- InAlN2 (Pna21): r2SCAN+rVV10 crystal density 5.58 g/cm³, formation energy with respect to competing phases 10 meV/atom, atomisation energy per atom 4.90 eV per atom
- MoTe2 (Pmn21, #31): r2SCAN+rVV10 compression modulus 40 GPa [experiment: MoTe2 (P63/mmc): bulk modulus 39.4 GPa (by x-ray diffraction under pressure, on a powder)]
- Zr3Co4Si4 (Immm, #71): r²SCAN crystal density 6.50 g/cm³, formation energy with respect to competing phases 85 meV/atom, atomisation energy per atom 5.67 eV per atom, D(EF) 0.51 per eV per atom
- Mg5Zn2O7 (Pmmn, #59): a search for surface states (r2SCAN) (remark: may differ on a face or cut of like energy) theoretical combined extension of occupied and unoccupied surface states into the gap 0.22 eV, theoretical extent of occupied surface states into the band gap 0.00 eV, theoretical extension of empty surface states into the gap from the conduction band edge 0.22 eV
- Sc18Sn4N17 (P4/mmm, #123): r2SCAN+rVV10 crystal density 4.94 g/cm³, formation energy with respect to competing phases 58 meV/atom, atomisation energy per atom 6.34 eV per atom, D(EF) 0.13 per eV per atom
- NiPd3Be4 (P4/mmm), compare: mixture: LDA LDA equilibrium volume 10.10 Å3/atom, E_form calculated within the LDA -0.592 eV per atom
- ordered MoSe0.5S1.5 (Pnma, #62): r²SCAN elastic shear modulus 28 GPa, Young's modulus 67 GPa
- Lu5Pt9ZnSn4 (I-4, #82): r²SCAN magnetic moment 0.00 μB per atom
- AcTaO4 (C2/c, #15): HSE06 theoretical electronic band gap 5.83 eV
- Ti11SiO24 (C2, #5): r2SCAN+U enthalpy of formation -3.26 eV per atom
- Mn3TiN4 (I4/mmm, #139), neutral vacant nitrogen site (VN): r²SCAN ΔM_tot per vacancy 0.22 μB
- LiZr2Ta2C3O2 (001) (P2/m, #10): r²SCAN surface energy γ 0.69 J/m²